AlGaPAs [Cm] by PBEsol (remark: doubtful) -> mean electron mass 0.33 m_e
TeSe [P4/mmm], -2.25% uniaxial strain along [110] by LDA (VWN) -> density of states within about 0.2 eV of the Fermi level 0.531 states/eV per atom, mean Fermi velocity 13.98 10⁵ m/s
ordered Hf₀.₅Zr₀.₅O₂ [P4̄m2], +2% biaxial strain in the (001) plane, other dimensions held by WC -> computed smallest direct gap 3.895 eV
AgAl₅Se₈ [F4̄3m], -4.5% biaxial strain in the (001) plane, other dimensions held by PBE -> mean distance to the nearest neighbour 2.437 Å, shortest distance from Se to its first shell of neighbours 2.425 Å, longest distance from Se to its first shell of neighbours 2.661 Å
ScInGeO [R3̄m] by LAK -> computed band gap 0.00 eV
LiCaBr₃ [Pm3̄m] by HSE06@PBE -> computed smallest direct gap 4.354 eV
MgLi₂SiO₄ [P3̄m1] by rigid-ion Morse (force field) -> lowest optical phonon at the zone centre (negative if imaginary) -314.1 cm⁻¹
SeS₂ [C2], +2% biaxial strain in the (010) plane, other dimensions held by PBE0 -> computed smallest direct gap 2.864 eV
ordered Zr₀.₂₅Ti₀.₇₅O₂ [C2/m], at 6 GPa by rigid-ion Morse (force field) -> volume 10.8 Å³/atom
Si₂CGe [P3m1], at 2 GPa by rev-vdW-DF2 -> density of states within about 0.2 eV of the Fermi level 0.256 states/eV per atom, mean Fermi velocity 5.750 10⁵ m/s
CdPbS₂ [Pmmn] by PBEsol -> volume 22.7 Å³/atom
ZnPb3O4 [P4mm], +1% uniaxial strain along [100] by PBE+D3(BJ) -> volume 18.4 Å³/atom
CuC₅N₃H₄S [P2₁], at 6 GPa by r²SCAN+rVV10 -> volume 9.3 Å³/atom; vs measured: CuC5N3H4S (P21) at ambient pressure: volume 12.08 Å³/atom (293 K, diffraction)
HfVTi2O8 [Cmmm] by PBEsol -> lattice constant a 6.537 Å, lattice constant b 6.558 Å, lattice constant c 5.973 Å, density 5.877 g/cm³, mean distance to the nearest neighbour 1.942 Å, shortest distance from O to its first shell of neighbours 1.900 Å
ordered Mg₀.₇₅Zn₀.₂₅O [Cmmm], +1.5% uniaxial strain along [100] by PBE -> lattice constant a 6.126 Å, lattice constant b 8.482 Å, lattice constant c 3.023 Å, density 4.278 g/cm³, mean distance to the nearest neighbour 2.116 Å, shortest distance from Zn to its first shell of neighbours 2.139 Å
rock salt SnSb, +1% uniaxial strain along [111] by MACE-MPA-0 (machine-learned potential) -> energy relative to the unstrained cell 0.300 meV/atom, uniaxial stress, positive in tension 0.332 GPa